Simulation summary

Compound, Symmetry, System, Functional, Remark, Result, experimental value
Cd3STe4Zn2, Cm, -2.4% equibiaxial strain in (010), r²SCAN, -, "calculated direct gap E_g,dir 1.319 eV", -
CaRuCu2, R3m, -, PET-OMat-S (machine-learned potential), -, elastic tensor component C44 9.80 GPa; VRH Poisson's ratio 0.310, -
AsB3N2, P3m1, P = 6 GPa, GGA-PBEsol, -, average volume per atom 7.9 Å³/atom, -
GeMg2O4Zn, Pmm2, -, GGA-PBEsol, -, average volume per atom 10.9 Å³/atom, -
K4SSe, C2/m, -, rVV10, -, electron effective mass 0.25 mₑ, -
Ge2Nb3SiW3, P-62m, -, HSE06, -, mean density of states in a window of roughly ±0.2 eV centred on E_F 0.243 states/eV per atom; G_Hill 124.1 GPa; isotropic Young's modulus in the Voigt–Reuss–Hill (VRH) scheme 318.3 GPa; elastic tensor component C11 412.1 GPa; elastic tensor component C12 174.6 GPa; elastic tensor component C13 170.9 GPa, -
Br4F4PbSn3, Cm, -, rVV10, -, "ρ_calc 5.042 g/cm3; average nearest-neighbour interatomic distance 2.504 angstrom; unit cell dimension a 12.19 angstrom; length of lattice vector b 8.921 angstrom; c 6.742 angstrom; ∠(a, c) of the conventional cell 120.5 degrees", -
GeO4Sn, Cmmm, +1.5% equibiaxial strain in (001), GGA-PBEsol, -, strain energy E_s 4.544 meV/atom; ⟨σ_∥⟩ (tension positive) 4.606 GPa, -
tetragonal Heusler FeRh2Sn, -, -, GGA-PBEsol, not the ground state, magnetization M 0.00 μ_B/atom, "saturation moment per atom 0.925 μB (tetragonally distorted Heusler, 4.2 K)"
AuBiMg, P3m1, -, GGA-PBEsol, -, ρ_calc 10.26 g/cm3; average nearest-neighbour interatomic distance 2.802 angstrom; unit cell dimension a 4.591 angstrom; c 3.813 angstrom; average nearest-neighbor distance at the 3-coordinate Mg site 2.731 angstrom, -
Be4Se5Zn, I-4m2, -, HSE06, -, "calculated direct gap E_g,dir 3.495 eV", -
K2PdCl4, P4/mmm, -, LDA, -, average volume per atom 25.9 Å³/atom, volume 28.77 Å³/atom (diffraction)
Ag4PdSr, P-6m2, -3% equibiaxial strain in (10-10), r²SCAN, without LO-TO splitting, ω_max(Γ) 217 cm^-1, -
AlBN2, Pmn21, -0.5% equibiaxial strain in (001), r²SCAN, -, "lowest zone-center optical phonon frequency (negative if imaginary) 292.0 cm^-1; lattice thermal conductivity at room temperature, averaged over x, y and z 67.78 W m-1 K-1; isotropic average of the lattice thermal conductivity tensor at room temperature in the absence of isotopic disorder 69.31 W m-1 K-1", -
GaIn3S3Se3, R3, -, LDA, -, ΔH_f -0.55 eV atom⁻¹, -
Cu4MgSc, F-43m, -, WC, -, mean density of states in a window of roughly ±0.2 eV centred on E_F 0.527 states/eV per atom, -